SnSb2Te4, isolated sheet, under an in-plane biaxial strain of +2% by DFT (PBEsol) → calculated band gap 0.43 eV
alpha-quartz silicon(IV) oxide, under biaxial strain of -1.5% in the (0001) plane, other dimensions fixed by DFT (PBE) → calculated band gap 5.69 eV [expt.: unstrained SiO2 (quartz, P3121): band gap = 9.0 eV (approximate)]
BaMoO2S in P4/mmm, cell parameters taken from SrMoO2S by DFT (PBEsol) → calculated band gap 0.00 eV
SnS2 (stannic sulfide) in I-42d by PBEsol+D3 → calculated band gap 1.42 eV [expt.: SnS2 (P-3m1): band gap = 2.31 eV]
In3GaSe4 in P3m1 by PBEsol+D3 → calculated band gap 0.18 eV
hexagonal La2O3 in P-3m1, +3% biaxial strain in the (0001) plane by r²SCANh+D4 → calculated band gap 4.74 eV [expt.: unstrained La2O3 (P-3m1): band gap = 6.0 eV (approximate)]
InAl2P3 in I-4m2 by HSE06 hybrid DFT → calculated band gap 2.29 eV
InS (indium(II) sulfide) in R3m by PBE+D3(BJ) → calculated band gap 0.75 eV [expt.: InS (orthorhombic, Pnnm): band gap = 1.9 eV]
HfPtSe4 in P2/m, ε_biax = -1.5% in the (100) plane by PBE+D3(BJ) → calculated band gap 0.00 eV
cubic gallium monoarsenide by HSE06@PBE → calculated band gap 1.24 eV [expt.: band gap = 1.4 eV (cubic, 298 K)]
InGa3O6 in Cm, -1% axial strain in the [100] direction by HSE06@PBE → calculated band gap 3.31 eV [expt.: (In0.25Ga0.75)2O3 (alloy): band gap = 4.55 eV (PLD film)]
Ti5NbC3N3 in Cm, -1.6% axial strain in the [100] direction by MS2 → calculated band gap 0.00 eV
In6PAs4Sb in R3, -1% axial strain in the [1-100] direction by DFT (PBE) → calculated band gap 0.00 eV
delafossite silver aluminium oxide in R-3m, uniaxially strained by -3.6% along [0001], zero transverse strain by DFT (PBE) → calculated band gap 1.93 eV [expt.: unstrained AgAlO2 (3-layer polytype, R-3m): band gap = 3.2 eV (powder, diffuse reflectance)]
HfTi3O8 in C2/m, -0.8% axial strain in the [001] direction by HSE06+D3(BJ)-ATM → calculated band gap 3.43 eV
HfPt5 in F-43m, P = 10 GPa by DFT (PBEsol) → calculated band gap 0.00 eV
Mo3WS8 in Imm2, +1.5% axial strain in the [100] direction by GFN1-xTB (tight binding) (remark: doubtful: it relaxed to a cell whose proportions differ from the given one's by over 8%) → calculated band gap 0.94 eV
In2SbAs in P-4m2, +2% biaxial strain in the (001) plane by r2SCAN meta-GGA → calculated band gap 0.00 eV [expt.: InAs0.50Sb0.50 (alloy, zinc blende, F-43m): band gap = 0.11 eV (film, 5 K, magneto-infrared transmission)]
baddeleyite-type TiO2 in P21/c by HSEsol → calculated band gap 3.82 eV [expt.: TiO2 (phase not stated): band gap = 3.03 eV (300 K)]
GeSiO4 in Pc by DFT (PBEsol) → calculated band gap 4.18 eV
PdTe (palladium monotelluride) in R-3m by PBE+D3(BJ) → calculated band gap 0.00 eV [expt.: PdTe (NiAs type, P63/mmc): band gap = 0 eV (a metal, no gap)]
cubic perovskite lead(II) zirconate by DFT-LDA → calculated band gap 2.31 eV
Cd5S4Se in R3m by r²SCAN+D4 → calculated band gap 1.21 eV
LiCaAlF6 (lithium calcium aluminium fluoride) in P-31m by HSE06@PBE → calculated band gap 4.95 eV [expt.: LiCaAlF6 (Li2ZrF6 type, P-31c): band gap = 12.65 eV]